Computed values

Crystal	Symmetry	System	lab value	Functional	Computed band gap [eV]
scandium sesquiselenide	-	free-standing 2D crystal, two layers, parallel, Se over Se	-	r2SCAN+D3(BJ)	1.73
Sc2AuTl	P4/mmm	-	-	WC	0.00
Ir2PdPt2V	No. 8	2 + 2 superlattice	-	DFT-LDA	0.00
CdGa2Ti	No. 123	-	-	HSE06 hybrid DFT	0.00
Ni2Si2Ti	No. 139	-	-	HSE06 hybrid DFT	0.00
rock-salt SrO	Fm-3m	-	band gap 5.8 eV	HSE06 hybrid DFT	4.77
Zr2Ge	I4/mcm	-	-	r2SCAN meta-GGA	0.00
LiCu3	I4/mmm	-	-	optB88-vdW	0.00
K2Rh2SeS3	Cm	-	-	HSEsol	2.06
Eu2FHLi2Te2	No. 115	1 + 1 superlattice	-	PBEsol0	2.70
Pu2Ir3Rh3B4	P6/mmm	1 + 1 superlattice	-	HISS	0.00
Sc2Al	P63/mmc	-	-	r2SCAN meta-GGA	0.00
3R-silver aluminium oxide	-	-	optical gap 3.6 eV (powder, diffuse reflectance)	SCAN+rVV10	1.79
dichromium boride	No. 140	-	band gap 0 eV (tetragonal, metallic, no gap)	HSE12	0.00
At2Pb	-	free-standing 2D crystal, two layers, parallel, At over Pb	-	HSE06 hybrid DFT	2.50
Al4CoFe2	No. 139	-	-	DFT (PBEsol)	0.00